{"compound": "PdCu4", "space_group": "I4/m, #87", "system": "+2.25% uniaxial strain along [001], other dimensions held", "method": "r²SCAN+SOC", "computed electronic band gap [eV]": 0.0}
{"compound": "In3GaPSb3", "space_group": "R3m", "system": "at 1.5 GPa", "method": "r2SCAN", "DOS within ~0.2 eV of EF [states/eV per atom]": 0.028}
{"compound": "Mg3SSe2", "space_group": "P3m1, #156", "method": "PBEsol", "elastic stiffness c13 [GPa]": 37.81, "elastic stiffness c33 [GPa]": 70.37, "elastic stiffness c44 [GPa]": 14.50, "Poisson's ratio (Voigt–Reuss–Hill average)": 0.362, "longitudinal wave velocity of the polycrystalline aggregate [km s⁻¹]": 4.921, "polycrystalline transverse sound velocity [km s⁻¹]": 2.289}
{"compound": "dimolybdenum carbide", "space_group": "P-31m, #162", "method": "HSE12s", "DOS within ~0.2 eV of EF [states/eV per atom]": 0.505}
{"compound": "WNb6Pd", "space_group": "I4/mmm, #139", "method": "r²SCAN+rVV10", "average volume per atom [Å3/atom]": 17}
{"compound": "CrGe2", "space_group": "P6222, #180", "method": "HSE06", "computed smallest valence-to-conduction band gap at the same k-point [eV]": 1.295}
{"compound": "Cd2CuZnO4", "space_group": "P-42m, #111", "method": "HSE06", "average volume per atom [Å3/atom]": 14}
{"compound": "BaAg2Sn", "space_group": "R-3m", "method": "WC", "ΔHf [eV atom⁻¹]": -0.3}
{"compound": "tin", "space_group": "P21/m, #11", "method": "PBEsol", "lowest ω_opt(Γ) (< 0 if imaginary) [cm⁻¹]": 10.29}
{"compound": "TiNiRu5", "space_group": "P4/mmm", "method": "BEEF-vdW", "ΔHf [eV atom⁻¹]": 0.2}
{"compound": "NbSe2Cl2", "space_group": "C2/m, #12", "method": "r²SCAN+D3(BJ)", "average volume per atom [Å3/atom]": 23, "observed": "NbSe2Cl2 (P-1): volume = 23.68 Å³/atom (diffraction)"}
{"compound": "cadmium cyanamide", "space_group": "R-3m, #166", "method": "HSE06+BSE", "lowest direct exciton binding energy [eV]": 0.406, "refractive index at 589 nm including excitonic effects": 2.144}
{"compound": "TiNb2CN2", "space_group": "I4mm", "method": "PBEsol", "ΔHf [eV atom⁻¹]": -1.2}
{"compound": "YCu4Zn2", "space_group": "I4/mmm, #139", "system": "+2.25% biaxial strain in the (001) plane, other dimensions held", "method": "r2SCAN", "remark": "without LO-TO splitting", "highest optical phonon frequency at Γ [cm⁻¹]": 258}
{"compound": "titanium ditelluride", "space_group": "P63mc, #186", "method": "rVV10", "DOS within ~0.2 eV of EF [states/eV per atom]": 0.533}
{"compound": "mercury(II) cyanamide", "space_group": "P21/c, #14", "system": "-1.2% uniaxial strain along [001]", "method": "rVV10", "average volume per atom [Å3/atom]": 16, "observed": "unstrained HgCN2 (P21/c): volume = 15.25 Å³/atom (diffraction)"}
{"compound": "MgZrAuZn", "space_group": "F-43m, #216", "method": "WC", "ΔHf [eV atom⁻¹]": -0.4}
{"compound": "Mg3SnTe4", "space_group": "R-3m, #166", "method": "HSEsol", "computed smallest valence-to-conduction band gap at the same k-point [eV]": 1.559}
{"compound": "NiInSn", "space_group": "I4/mmm, #139", "system": "on the lattice of NiAuSn", "method": "r2SCAN", "DOS within ~0.2 eV of EF [states/eV per atom]": 0.315}
{"compound": "Li2AgAl3Te6", "space_group": "P31m", "method": "HSE06", "average volume per atom [Å3/atom]": 27}
{"compound": "Fr2MoCuI6", "space_group": "Fm-3m, #225", "method": "PBEsol+U", "remark": "not the ground state", "largest local spin magnetic moment μ_spin [μB]": 2.382}
{"compound": "sodium ozonide", "space_group": "P21, #4", "system": "at 20 GPa", "method": "PBEsol", "remark": "without LO-TO splitting", "highest optical phonon frequency at Γ [cm⁻¹]": 1108}
{"compound": "InAl2B2As5", "space_group": "R3m, #160", "method": "MACE-MPA-0 (machine-learned potential)", "ΔHf [eV atom⁻¹]": 0.1}
{"compound": "BaPdInGa", "space_group": "R3m, #160", "method": "r2SCAN", "ΔHf [eV atom⁻¹]": -0.6}